Simulation summary

Hf$_{2}$SnC MAX phase was studied in rVV10, where its cell length a equals 3.367 Å and its unit-cell edge length c equals 14.528 Å. As measured, it has a = 3.32, c = 14.38 Å (MAX phase).
eta′-Cu$_{6}$Sn$_{5}$ was studied in DFT (PBE), where its single-crystal elastic constant C33 equals 126 GPa, its single-crystal elastic constant C44 equals 29.7 GPa and its single-crystal elastic constant C66 equals 34.5 GPa.
C15 YIr$_{2}$ (Fd$\bar{3}$m, No. 227) was studied in DFT (PBEsol), where its heat of formation equals -0.79 eV per atom. In experiments on YIr2 (Fd-3m), the formation enthalpy is -178 kJ/mol, or -0.616 eV per atom (give or take 0.029, by direct-synthesis calorimetry).
monoclinic H$_{3}$PO$_{4}$ (P2$_{1}$/c, No. 14) was studied in DFT (PBE), where its volume equals 11.5 Å³/atom. Measurements on it find a volume of 9.51 Å³/atom (295 K, diffraction).
Within vdW-DF3-opt2, CsCl-type TmZn is found to have a volume of 21.1 Å³/atom. Experimentally, it has a volume of 21.70 Å³/atom (diffraction).
Within r2SCAN meta-GGA, thio-LISICON Li$_{4}$GeS$_{4}$ is found to have an atomization energy per atom of 3.65 eV per atom.
Within r2SCAN-L, K3SmAs2S8 (C2/c) (remark: 4f levels left out) is found to have a calculated bandgap energy of 1.87 eV. When it is measured, the band gap is 2.2 eV (UV/vis/NIR spectroscopy).
Within optB88-vdW, orthorhombic BaZnF$_{4}$ (Cmc2$_{1}$, No. 36) is found to have a single-crystal elastic constant C33 of 78.9 GPa, a single-crystal elastic constant C44 of 17.7 GPa and a single-crystal elastic constant C66 of 28.3 GPa.
Within BEEF-vdW, cubic TlI is found to have a heat of formation of -0.70 eV per atom. Measurements on TlI (Cmcm) find a formation enthalpy of -124 kJ/mol.
Within r2SCAN+D3, antifluorite Li$_{2}$Se is found to have a volume of 17.3 Å³/atom. As measured, it has a volume of 18.05 Å³/atom (diffraction).
Within r2SCAN0, FeSiO3 (Pbca) is found to have a modulus of elasticity in shear (isotropic) of 58.2 GPa, a polycrystalline elastic modulus E of 146 GPa, a Poisson's ratio of a randomly oriented polycrystal of 0.251, a single-crystal elastic constant C11 of 162 GPa, a single-crystal elastic constant C12 of 65.9 GPa and a single-crystal elastic constant C13 of 40.3 GPa. When it is measured, the shear modulus is 52 GPa (ferrosilite (orthorhombic pyroxene), single crystal, 298 K, isotropic average) and the Poisson's ratio is 0.28 (295 K, Voigt-Reuss-Hill average of measured elastic constants).
Within CAM-B3LYP, calomel (HgCl) (on the r2SCAN+rVV10 structure) is found to have a calculated bandgap energy of 5.99 eV. Experimentally, HgCl (I4/mmm) has a band gap of 3.5 eV.
rock-salt NaCl was studied in revPBE+D3, where its electronic dielectric constant equals 2.48. Experiment gives it an electronic permittivity of 2.35.
Heusler LiPd2Ge (Fm-3m) was studied in r2SCAN meta-GGA, where its cell length a equals 6.029 Å. Experiment gives it a = 6.008 Å (Heusler L21, 300 K, powder XRD).
Within PBE+U, MnP-type CrAs is found to have a volume of 17.9 Å³/atom. Experimentally, it has a volume of 15.57 Å³/atom (diffraction).
orthorhombic InI (Cmcm, No. 63) (on the r2SCAN+D4 structure) was studied in r2SCAN meta-GGA, where its electronic dielectric constant equals 8.69. Experimentally, InI (Cmcm) has an electronic permittivity of 7.7.